DFT results

Experiment gives Li3Al2 (R-3m) a = 4.508, c = 14.259 Å. RPBE predicts that Li3Al2 (space group R-3m) has a unit-cell edge length a of 4.498 Å and a length of lattice vector c of 14.275 Å.

PBE0 predicts that Na2Be4(B2O5)(BO3)2 (space group P1) has a unit-cell edge length a of 8.821 Å, a b of 12.799 Å, a length of lattice vector c of 15.223 Å, a lattice angle α of 89.98 deg, a lattice parameter β of 89.97 deg and a lattice angle γ of 69.77 deg.

In the lab, Lu5Si3 (P63/mcm) shows a = 8.2, c = 6.142 Å (diffraction). HSE06 hybrid DFT predicts that Lu5Si3 (space group P6_3/mcm) has a unit-cell edge length a of 8.231 Å and a length of lattice vector c of 6.174 Å.

When Zr3Au (Pm-3n) is measured, a = 5.482 Å (A15). DFT (PBE) predicts that A15 Zr3Au has a unit-cell edge length a of 5.522 Å.

In experiments on Sr3Cu2Sc2O5S2 (I4/mmm), a = 4.076, c = 25.985 Å (diffraction). r²SCAN0 gives Sr3Cu2Sc2O5S2 (space group I4/mmm) a unit-cell edge length a of 4.057 Å and a length of lattice vector c of 25.915 Å.

In experiments on Ba2HgS5 (Pnma), a = 12.19, b = 8.677, c = 8.371 Å (293 K, diffraction, on the paper's own axes). DFT-LDA gives Ba2HgS5 (space group Pnma) a unit-cell edge length a of 11.964 Å, a b of 8.407 Å and a length of lattice vector c of 8.150 Å.

revTPSS predicts that lead sesquioxide (Pb2O3) (space group P2_1/c) has a unit-cell edge length a of 7.594 Å, a b of 5.694 Å, a length of lattice vector c of 7.861 Å and a lattice parameter β of 112.94 deg.

As measured, RuP2 (Pnnm) has a = 5.117, b = 5.891, c = 2.871 Å (diffraction, on the paper's own axes). HSE06 hybrid DFT predicts that marcasite-type ruthenium diphosphide (space group Pnnm) has a unit-cell edge length a of 5.092 Å, a b of 5.878 Å and a length of lattice vector c of 2.860 Å.

When CeRu4Sb12 (Im-3) is measured, a = 9.266 Å (X-ray diffraction). r²SCAN+D3 predicts that CeRu4Sb12 (space group Im-3) has a unit-cell edge length a of 9.277 Å.

When LaSi (Pnma) is measured, a = 8.392, b = 3.999, c = 6.062 Å (X-ray diffraction, on the paper's own axes). DFT (PBEsol) predicts that FeB-type lanthanum monosilicide has a unit-cell edge length a of 8.358 Å, a b of 3.963 Å and a length of lattice vector c of 5.982 Å.

Measurements on CuAl2 (I4/mcm) find a = 6.063, c = 4.872 Å (CuAl2 type (tI12)). PBE+D3 predicts that khatyrkite (copper dialuminide) has a unit-cell edge length a of 5.966 Å and a length of lattice vector c of 4.809 Å.

As measured, KNbO3 (Pm-3m) has a = 4.007 Å (cubic perovskite). SCAN predicts that cubic perovskite potassium niobate has a unit-cell edge length a of 3.990 Å.

When Be4Si2O7(OH)2 (Cmc21) is measured, a = 8.713, b = 15.268, c = 4.568 Å (diffraction, on the paper's own axes). optB88-vdW predicts that bertrandite Be4Si2O7(OH)2 has a unit-cell edge length a of 8.732 Å, a b of 15.218 Å and a length of lattice vector c of 4.587 Å.

When CeRh3 (Pm-3m) is measured, a = 4.023 Å (diffraction). MS2 predicts that CeRh3 (space group Pm-3m) has a unit-cell edge length a of 4.002 Å.

r2SCAN meta-GGA predicts that jeppeite (potassium hexatitanate) has a unit-cell edge length a of 15.625 Å, a b of 3.787 Å, a length of lattice vector c of 9.138 Å and a lattice parameter β of 99.81 deg.

In experiments on YNiAl (P-62m), a = 7.045, c = 3.845 Å (hexagonal ZrNiAl type, 300 K, powder XRD). optB86b-vdW predicts that YNiAl (space group P-62m) has a unit-cell edge length a of 6.912 Å and a length of lattice vector c of 3.903 Å.

When CsPbI3 (Pnma) is measured, a = 10.434, b = 4.79, c = 17.761 Å (293 K, diffraction, on the paper's own axes). DFT (PBE) predicts that δ-CsPbI3 (space group Pnma) has a unit-cell edge length a of 10.892 Å, a b of 4.890 Å and a length of lattice vector c of 18.203 Å.

Experimentally, FeCr2O4 (Fd-3m) has a = 8.361 Å (spinel). rev-vdW-DF2 gives iron chromite (FeCr2O4) (space group Fd-3m) a unit-cell edge length a of 8.325 Å.

As measured, Pd3Pb (Pm-3m) has a = 4.031 Å (296 K, powder XRD). HSEsol gives L12 Pd3Pb a unit-cell edge length a of 4.018 Å.

Measurements on LiAlSi2O6 (C2/c) find a = 9.465, b = 8.393, c = 5.219 Å (single crystal, single-crystal XRD at ambient pressure, on the paper's own axes). SCAN gives spodumene (LiAlSi2O6) a unit-cell edge length a of 9.476 Å, a b of 8.366 Å, a length of lattice vector c of 5.209 Å and a lattice parameter β of 110.41 deg.

Experimentally, YFe3 (R-3m) has a = 5.133, c = 24.6 Å (PuNi3 type). DFT-LDA gives YFe3 (space group R-3m) a unit-cell edge length a of 4.893 Å and a length of lattice vector c of 23.580 Å.

Experiment gives Nb3Pb (Pm-3n) a = 5.27 Å (diffraction). rev-vdW-DF2 gives A15 Nb3Pb (space group Pm-3n) a unit-cell edge length a of 5.339 Å.

As measured, LaNiC2 (Amm2) has a = 3.956, b = 4.563, c = 6.204 Å (on the paper's own axes). revPBE predicts that LaNiC2 (space group Amm2) has a unit-cell edge length a of 4.023 Å, a b of 4.590 Å and a length of lattice vector c of 6.174 Å.

Measurements on GdPd (Cmcm) find a = 3.736, b = 10.55, c = 4.548 Å (diffraction, on the paper's own axes). LAK gives GdPd (space group Cmcm) a unit-cell edge length a of 3.818 Å, a b of 11.030 Å and a length of lattice vector c of 4.627 Å.